* In₄Pb (C2/m, No. 12): rev-vdW-DF2 density of states within about 0.4 eV of the Fermi energy 0.466 states/eV per atom
* molybdenum trioxide (MoO₃) (P6₃, No. 173), +2.4% equibiaxial strain in (10-10): hybrid DFT (HSE06) calculated lowest direct bandgap 3.841 eV [experiment: MoO3 (orthorhombic alpha-MoO3, Pnma): smallest direct gap = 3.2 eV (nanostructure, diffuse reflectance spectroscopy)]
* In₃Al₂P₄Sb (Imm2, No. 44): AM05 (remark: doubtful: it includes the strain energy of another functional's geometry) enthalpy of formation -0.24 eV per atom
* NbTa₂W₃ (P-3m1, No. 164): hybrid DFT (HSE06) density of states within about 0.2 eV of the Fermi energy 0.774 states/eV per atom
* Sn2PtS6 (P-31m): OFR2 harmonic average of the effective mass of holes over crystal directions 1.382 m_e
* ZrNbCN (P4/mmm, No. 123): DFT (r2SCAN) volume per atom 11.7 Å3/atom
* CsAuHgTe₂ (Cmme, No. 67): hybrid DFT (HSE06) unit cell dimension a 7.341 angstrom, b lattice parameter 14.74 angstrom, lattice parameter c 7.198 angstrom, density 6.700 g/cm^3, average nearest-neighbour interatomic distance 2.936 angstrom
* ZnCd₄Se₅ (R3m, No. 160): DFT (PBEsol) (remark: without LO-TO splitting) ω_max(Γ) 221 cm^-1
* K₂ThI₆ (P-31m, No. 162): rev-vdW-DF2 volume per atom 47.9 Å3/atom
* B₃As₂Sb (P3m1, No. 156), -2.25% biaxial strain parallel to (10-10), zero out-of-plane strain: B3PW91 calculated lowest direct bandgap 2.724 eV
* BaSrO₄ (Cmmm, No. 65): DFT (r2SCAN) total (electronic + ionic) dielectric constant 18.5
* Ba₂CN₂O (R-3m, No. 166): MS1 electron band mass 0.90 m_e
* Ag₂B (P6₃/mmc, No. 194): DFT (PBEsol) lowest zone-centre optic mode frequency (negative when imaginary) 58.56 cm^-1, basal-plane resistivity due to electron-phonon scattering at 300 K 10.24 μΩ cm, c-axis resistivity due to electron-phonon scattering at 300 K 13.28 μΩ cm, electron-phonon coupling constant λ 0.485, conduction-electron mean free path at 300 K 9.028 nm
* BaSr2CdTe4 (Cmmm): DFT (PBEsol) (remark: without LO-TO splitting) ω_max(Γ) 144 cm^-1
* AgAlSe2 (P3m1), -0.5% biaxial strain in the (0001) plane: DFT (LDA) volume per atom 20.2 Å3/atom [experiment: unstrained AgAlSe2 (I-42d): volume = 23.83 Å³/atom (diffraction)]
* SnIn₄S₇ (P-3m1, No. 164), cell parameters taken from SnIn₄Se₇: rVV10 (remark: without LO-TO splitting) ω_max(Γ) 235 cm^-1